Calculated properties

Ta3Os3Be2Si (space group #189) was studied in DFT (r2SCAN), where its atomic volume equals 13.8 A^3/atom.
Within DFT (r2SCAN), LaSiP3 (space group #14) is found to have an atomic volume of 22.1 A^3/atom.
Within r2SCAN+rVV10, AcAgSe2 (space group #140) is found to have an atomic volume of 24.8 A^3/atom.
Experimentally, CoTiO3 (R-3) has a volume of 10.31 Å³/atom (diffraction). Within r2SCAN+U+rVV10, CoTiO3 (space group R-3) is found to have an atomic volume of 10.3 A^3/atom.
RuTa2S4 (space group #58) was studied in DFT (r2SCAN), where its atomic volume equals 16.4 A^3/atom.
SrAcTi2O6 (space group Fm-3m) was studied in r2SCAN+U, where its atomic volume equals 12.4 A^3/atom.
Experiment gives Ca(ClO4)2 (Pbca) a volume of 13.46 Å³/atom (295 K, diffraction). calcium perchlorate (Ca(ClO4)2) (space group #82) was studied in DFT (r2SCAN), where its atomic volume equals 12.9 A^3/atom.
Within DFT (r2SCAN), YMgB4 (space group #65) is found to have an atomic volume of 10.8 A^3/atom.
Within r2SCAN+rVV10, lithium hexahydroxostannate (Li2Sn(OH)6) (space group #147) is found to have an atomic volume of 7.7 A^3/atom.
AgNi3Cl8 (space group P2/m) was studied in r2SCAN+U, where its atomic volume equals 22.0 A^3/atom.
Within DFT (r2SCAN), Li3CuSe2 (space group Ibam) is found to have an atomic volume of 18.6 A^3/atom.
Within HSEsol, TlBi2Br7 (space group #2) is found to have an atomic volume of 34.1 A^3/atom.
CuMn2Sb2O6(OH)4 (space group P21/c) was studied in PBE0, where its atomic volume equals 9.6 A^3/atom.
Hf2Ti3Ni9In5 (space group #5) was studied in DFT (r2SCAN), where its atomic volume equals 15.0 A^3/atom.
Measurements on VB2 (P6/mmm) find a volume of 7.93 Å³/atom (295 K, diffraction). Within DFT (r2SCAN), VB2 (space group P63/mmc) is found to have an atomic volume of 8.3 A^3/atom.
MnVO4 (space group #15) was studied in DFT-PBE, where its atomic volume equals 12.7 A^3/atom.
Within DFT (r2SCAN), RbOsO3F3 (space group R3) is found to have an atomic volume of 17.0 A^3/atom.
K2MnVO5 (space group Ima2) was studied in r2SCAN+U, where its atomic volume equals 14.8 A^3/atom.
ScMgPt (space group #70) was studied in DFT-PBE, where its atomic volume equals 20.0 A^3/atom.
Li5NSe (space group P-6m2) was studied in r2SCAN+rVV10, where its atomic volume equals 12.2 A^3/atom.
Within DFT (r2SCAN), MoMn3B4 (space group #25) is found to have an atomic volume of 9.0 A^3/atom.
Within DFT (r2SCAN), W9B4P4 (space group P-4m2) is found to have an atomic volume of 12.6 A^3/atom.
Experiment gives BiBO3 (P21/c) a volume of 13.07 Å³/atom (diffraction). Within r2SCAN+rVV10, bismuth orthoborate (BiBO3) (space group #40) is found to have an atomic volume of 13.7 A^3/atom.
Within r2SCAN+D4, LiAlAsCl7 (space group #186) is found to have an atomic volume of 26.9 A^3/atom.